Calculated properties

r2SCAN meta-GGA gives CaPt3S4 (Pm-3n) a net magnetic moment μ of 0.0 Bohr magnetons per atom. r2SCAN meta-GGA gives K$_2$AgCl$_3$F$_2$ (P4/mmm, No. 123) an average volume per atom of 22 Å3/atom. r2SCAN+U gives NaCrO3 (Pnma) a theoretical band gap E$_g$ of 0.2 eV. r2SCAN meta-GGA predicts that Pt2Si (P-62m) has a heat of formation of -0.6 eV/atom. Experiment gives Pt2Si (I4/mmm) a formation enthalpy of -0.64 eV/atom (298.15 K, calorimetry). PBEsol, harmonic gives Sr$_2$LuTaO$_6$ (R$\bar{3}$, No. 148) a lowest zone-centre optic phonon wavenumber calculated with PBEsol (negative when imaginary) of -33 cm^-1, a PBEsol maximum zone-center phonon frequency without the nonanalytic term of 811 cm^-1, a lowest cell-doubling zone-boundary phonon frequency from PBEsol (imaginary frequencies given as negative) of 51 cm^-1, a GGA-PBEsol frequency of the leading phonon instability (negative, 0 if absent) of -33 cm^-1 and a PBEsol highest phonon frequency ω$_{max}$ of 811 cm^-1. r2SCAN meta-GGA predicts that thallium borohydride (F$\bar{4}$3m, No. 216) has an average volume per atom of 13 Å3/atom. r2SCAN meta-GGA gives TlV(SO$_4$)$_2$ (C2/m, No. 12) a volumetric mass density of 4.26 g/cm3, a formation energy ΔE$_{cp}$ relative to the most competing phases of 7 meV atom⁻¹ and a cohesive energy of 4.66 eV/atom. r2SCAN+U gives Cs$_3$Co$_3$FeO$_8$ (P$\bar{4}$, No. 81) a largest local moment of 3.58 μB, a magnetisation μ$_{0M}$ of 0.08 T and a lowest energy among non-FM spin configurations, referenced to FM of -415.3 meV per magnetic atom. r2SCAN+D4 predicts that NSF (P1) has a net magnetic moment μ of 0.0 Bohr magnetons per atom. r2SCAN+rVV10 predicts that RbScHf$_2$O$_6$ (P$\bar{3}$m1, No. 164) has an average volume per atom of 13 Å3/atom. r2SCAN+rVV10 predicts that YScS3 (Pnma) has a volumetric mass density of 3.63 g/cm3, a formation energy ΔE$_{cp}$ relative to the most competing phases of 0 meV atom⁻¹ and a cohesive energy of 5.88 eV/atom. In experiments on YScS3 (orthorhombic, Pna21), the density is 3.63 g/cm³ (single crystal, X-ray density). r2SCAN meta-GGA gives V$_6$ReGe (Pm$\bar{3}$, No. 200) a volumetric mass density of 8.69 g/cm3, a formation energy ΔE$_{cp}$ relative to the most competing phases of 40 meV atom⁻¹, a cohesive energy of 5.24 eV/atom and a DOS(E$_F$) of 0.76 per eV per atom.